| formula | symmetry | case | method | remark | highest zone-center phonon [cm⁻¹] | measured |
|---|---|---|---|---|---|---|
| D022 titanium trialuminide | - | - | GGA-PBE | without LO-TO splitting | 347 | - |
| orthorhombic ordered GeS₀.₅Se₀.₅ | #25 | - | PET-OMat-S (machine-learned potential) | without LO-TO splitting | 225 | - |
| rhombohedral ordered Sn₀.₅Ge₀.₅S | #160 | - | GGA-PBE | without LO-TO splitting | 240 | - |
| orthorhombic Al₃P₂As | #44 | - | PET-OMAD-S (machine-learned potential) | without LO-TO splitting | 428 | - |
| aluminium arsenide | - | - | PET-OMat-S (machine-learned potential) | without LO-TO splitting | 347 | highest zone-centre phonon = 363 cm⁻¹ (zinc blende, Raman) |
| Pb2MgSe2Te | P-3m1 | +0.8% uniaxial strain along [0001] | PET-MAD-S 1.6 (machine-learned potential) | without LO-TO splitting | 219 | - |
| trigonal Co₂Ag | #164 | - | PET-OMat-S (machine-learned potential) | without LO-TO splitting | 277 | - |
| cubic lead(II) zirconate | #221 | lattice fixed to that of PbTiO₃ | CHGNet 0.3.0 (machine-learned potential) | without LO-TO splitting | 766 | - |
| tetragonal MnFePtNi | #99 | - | PET-OMat-S (machine-learned potential) | without LO-TO splitting | 246 | - |
| orthorhombic ordered InP₀.₇₅As₀.₂₅ | #38 | - | PBE+D3(BJ) | without LO-TO splitting | 318 | - |
| hexagonal ordered CuSe₀.₅Te₀.₅ | #187 | -1.6% [0001] uniaxial strain | PET-OMAD-S (machine-learned potential) | without LO-TO splitting | 196 | - |
| B2 rhodium aluminide | - | - | GGA-PBE | without LO-TO splitting | 275 | - |
| trigonal ordered Mg₀.₂₅Cd₀.₅Zn₀.₂₅Te | #156 | - | GGA-PBEsol | without LO-TO splitting | 267 | - |
| MgGeO3 | R32 | - | SevenNet-0+D3(BJ) (machine-learned potential) | without LO-TO splitting | 719 | MgGeO3 (R-3): highest zone-centre phonon = 719 cm⁻¹ (powder, 293 K, Raman spectroscopy) |
| rhombohedral Ga₆BAs₃Sb₄ | #160 | - | PET-OMat-S (machine-learned potential) | without LO-TO splitting | 574 | - |
| tetragonal ordered PbS₀.₂₅Se₀.₇₅ | #123 | -1.5% [001] uniaxial strain | GGA-PBEsol | without LO-TO splitting | 188 | - |
| cristobalite-type boron orthophosphate | - | - | SevenNet-0 (machine-learned potential) | without LO-TO splitting | 1089 | - |
| CaPd5 | P6/mmm | - | DFT-LDA | without LO-TO splitting | 294 | - |
| trigonal hafnium(IV) telluride | #164 | ε = -4.5% along [11̄00], all other strain components zero | optB88-vdW | without LO-TO splitting | 180 | - |
| rutile germanium(IV) oxide | - | (110) biaxial strain, ε_∥ = +2.25%, ε_⊥ = 0 | GGA-PBE | without LO-TO splitting | 742 | unstrained GeO2 (rutile-type, P42/mnm): highest zone-centre phonon = 873 cm⁻¹ (300 K, micro-Raman spectroscopy) |
| CuAu-ordered Al₀.₅In₀.₅As | #115 | +0.8% [110] uniaxial strain | PET-OMAD-S (machine-learned potential) | without LO-TO splitting | 338 | - |
| iridium(IV) oxide | - | sheet | vdW-DF | without LO-TO splitting | 504 | - |
| trigonal ordered In₀.₅Al₀.₅P₀.₅Sb₀.₅ | #156 | +1.5% (112̄0) biaxial strain | GGA-PBEsol | without LO-TO splitting | 391 | - |
| hexagonal SrCuP | #194 | - | r2SCAN meta-GGA | without LO-TO splitting | 263 | - |
| HfTi2VO8 | Pmmm | - | CHGNet 0.3.0 (machine-learned potential) | without LO-TO splitting | 761 | - |
| C11b NbSi2 | I4/mmm | - | GGA-PBEsol | without LO-TO splitting | 331 | - |
| trigonal Cd₂SnSe₂Te | #156 | - | PET-OMat-S (machine-learned potential) | without LO-TO splitting | 146 | - |
| rhombohedral ordered Ga₀.₅Al₀.₅As₀.₅Sb₀.₅ | #160 | (0001) biaxial strain, ε_∥ = +2%, ε_⊥ = 0 | GGA-PBE | without LO-TO splitting | 303 | - |
| cubic CaTi₂GeO₆ | #225 | - | SevenNet-l3i5 (machine-learned potential) | without LO-TO splitting | 890 | - |
| trigonal Ga₂AlPAs₂ | #156 | - | DFT-LDA | without LO-TO splitting | 419 | - |
| rhombohedral Ca₂BVO₆ | #146 | - | PET-OMat-S (machine-learned potential) | without LO-TO splitting | 1081 | - |
| rock-salt sodium bromide | #225 | (001) biaxial strain, ε_∥ = -3.6%, ε_⊥ = 0 | GGA-PBEsol | without LO-TO splitting | 179 | NaBr (Fm-3m): highest zone-centre phonon = 135 cm⁻¹ (film, far-infrared transmission) |